First-principles data

Q: What does DFT (PBEsol) give for Ta3Nb4Mo (Im-3m)?
A: The mean atomic volume is 17 Å^3/atom.

Q: What does DFT (PBEsol) give for Pd2Se3 (R-3c, #167)?
A: The mean atomic volume is 20 Å^3/atom.

Task: estimate the DFT (PBEsol) result for BaNiSi2 (P2_1/m, #11).
Answer: mean atomic volume 20 Å^3/atom

Q: What does DFT (r2SCAN) give for Mn2O6Ti (P-31m, #162) (remark: not the ground state)?
A: The mean atomic volume is 10 Å^3/atom.

Task: estimate the PET-OMat-S (machine-learned potential) result for Si2TaTi (R-3m, #166).
Answer: mean atomic volume 17 Å^3/atom

Measurements on CuKSe (P63/mmc) find a volume of 24.06 Å³/atom (diffraction).
Task: estimate the r2SCAN+rVV10 result for CuKSe (P6_3/mmc, #194).
Answer: mean atomic volume 24 Å^3/atom

Q: What does r2SCAN+SOC give for NbTaW2 (P4/mmm, #123)?
A: The mean atomic volume is 17 Å^3/atom.

Q: What does DFT (PBEsol) give for AgFPbSe (P4/nmm, #129)?
A: The mean atomic volume is 20 Å^3/atom.

Q: What does PET-OMat-S (machine-learned potential) give for KLiZnTe2 (I-4m2)?
A: The mean atomic volume is 29 Å^3/atom.

Task: estimate the optPBE-vdW result for PuBr3 (plutonium(III) bromide) (Cmcm, #63).
Answer: mean atomic volume 31 Å^3/atom

Task: estimate the rev-vdW-DF2 result for HfS6Zr2 (P-31m, #162).
Answer: mean atomic volume 22 Å^3/atom

Q: What does r2SCAN+D3(BJ) give for NbPtSe4Sn2Te4 (P2/m, #10)?
A: The mean atomic volume is 27 Å^3/atom.